- Pb2MoWO8 in I-4, neutral H interstitial, 24-atom cell: PBEsol (remark: doubtful) largest spin moment on one atom 0.370 μB
- MgFeF4 in #65: PBE largest spin moment on one atom 3.844 μB
- CsCNS in #62, point defect Sb_S, 25% Sb-doped: r2SCAN (remark: doubtful) largest spin moment on one atom 0.104 μB
- Co3Sn2S2 in #166: RPBE+U (remark: doubtful: the moment doesn't fit the electron count, so bands are partly filled on this k-mesh) largest spin moment on one atom 1.320 μB [experiment: ordered moment = 0.3 μB (rhombohedral shandite, for Co, earlier transport measurements as cited)]
- GeSi5N8 in Pm, neutral N vacancy (site 1 of 8), 28-atom cell: PBE largest spin moment on one atom 0.153 μB
- NaFeO2 in #12: PBEsol largest spin moment on one atom 3.874 μB [experiment: NaFeO2 (β, Pna21): ordered moment = 4.2 μB (for Fe, 290 K)]
- YSc2In3N6 in #8, neutral point defect V_In (site 2 of 3), supercell of 24 atoms: r²SCAN+rVV10 largest spin moment on one atom 0.354 μB
- ordered Ge1.5Si1.5N4 in #6, neutral point defect V_Ge (site 3 of 3), supercell of 28 atoms: PBEsol (remark: doubtful) largest spin moment on one atom 0.648 μB
- RhCuF8 in #44, (100) facet, t_film = 9.3 Å: HSE06 largest spin moment on one atom 1.838 μB
- zinc-blende AlP, neutral point defect V_P, supercell of 54 atoms: PBE+D3(BJ) largest spin moment on one atom 0.183 μB
- Ru2NbVO8 in #71: HSE03 largest spin moment on one atom 0.929 μB
- Y3ScIn4Al4N12 in #156, point defect C_N (site 4 of 6), 1 out of 12: LAK largest spin moment on one atom 0.262 μB
- Zn3CoBr8, sheet: r2SCAN largest spin moment on one atom 2.593 μB
- MnNiTi2O6 in #146: optB88-vdW (remark: not the ground state) largest spin moment on one atom 4.301 μB
- MgCr2O4 in #141: LAK largest spin moment on one atom 2.832 μB [experiment: ordered moment = 2.08 μB (for Cr, neutron diffraction)]
- Rb2MnHgF6 in #225: r2SCAN largest spin moment on one atom 2.931 μB